Simulation summary

Within HSE06, KLiMnSe2 in I-4m2 is found to have a calculated E_g of 3.01 eV.
Within r²SCAN+rVV10, C10H16Br3HgN in P-1 is found to have a calculated E_g of 3.18 eV.
Within HSE06, Ca2TeO5 in C2/c is found to have a calculated E_g of 4.24 eV.
Rb2YNpS4 in P2/m was studied in HSE06, where its calculated E_g equals 2.02 eV.
RbTc2F11 in Ibam was studied in HSE06, where its calculated E_g equals 2.33 eV.
Cd2P2Se6 (cadmium phosphorus triselenide) in R-3 was studied in HSE06, where its calculated E_g equals 2.14 eV. When it is measured, the band gap is 2.29 eV.
Within r2SCAN, NaGdAs2O7 in C2 is found to have a calculated E_g of 4.40 eV.
Na5AgGe2S7 in C2/c was studied in HSE06, where its calculated E_g equals 2.94 eV.
Within r2SCAN, Sc2RuAl3 in R-3m is found to have a calculated E_g of 0.00 eV.
MnCoRuGe in F-43m was studied in HSE06, where its calculated E_g equals 0.00 eV.
Within HSE06, C2H2O4Pb (lead formate) in P2_12_12_1 is found to have a calculated E_g of 5.21 eV.
Within HSE06, LiTiO(AsO4) (lithium titanyl arsenate) in Pnma is found to have a calculated E_g of 5.20 eV.